Within r²SCAN, orthorhombic HfY2S5 (Pnma, No. 62) is found to have a band gap E_g neglecting spin-orbit coupling (r2SCAN) of 1.55 eV.
tetragonal ZrBaN2 (I-42d, No. 122) was studied in r²SCAN, where its band gap E_g neglecting spin-orbit coupling (r2SCAN) equals 2.65 eV. When ZrBaN2 (P4/nmm) is measured, the band gap is 1.97 eV (polycrystal, optical absorption edge).
Within r²SCAN, tetragonal ZrSrBaS4 (I4mm, No. 107) is found to have a band gap E_g neglecting spin-orbit coupling (r2SCAN) of 0.78 eV.
Ba2CaSnTe4 (P2/m) was studied in r²SCAN, where its band gap E_g neglecting spin-orbit coupling (r2SCAN) equals 1.73 eV.
Li2Bi(CO3)(PO4) (P21) was studied in r²SCAN, where its band gap E_g neglecting spin-orbit coupling (r2SCAN) equals 4.39 eV.
Within r²SCAN, half-Heusler BiMgLi is found to have a band gap E_g neglecting spin-orbit coupling (r2SCAN) of 1.13 eV. Measurements on it find a band gap of 0.4 eV (antifluorite type).
Within r²SCAN, K5OIBr2 (Immm) is found to have a band gap E_g neglecting spin-orbit coupling (r2SCAN) of 1.77 eV.
cubic MoSBr (F-43m, No. 216) was studied in r²SCAN, where its band gap E_g neglecting spin-orbit coupling (r2SCAN) equals 1.08 eV.
Within r²SCAN, rhombohedral CdPbO3 (R-3, No. 148) is found to have a band gap E_g neglecting spin-orbit coupling (r2SCAN) of 0.29 eV.
Sr3Ga3Ge2SbO14 (P321) was studied in r²SCAN, where its band gap E_g neglecting spin-orbit coupling (r2SCAN) equals 3.92 eV.
Within r²SCAN, trigonal Ag2SrSe2 (P-3m1, No. 164) is found to have a band gap E_g neglecting spin-orbit coupling (r2SCAN) of 1.03 eV.
Within r²SCAN, orthorhombic germanium oxide (GeO2) (Ama2, No. 40) is found to have a band gap E_g neglecting spin-orbit coupling (r2SCAN) of 4.48 eV. Experimentally, GeO2 (rutile, P42/mnm) has a band gap of 4.68 eV (10 K, optical absorption).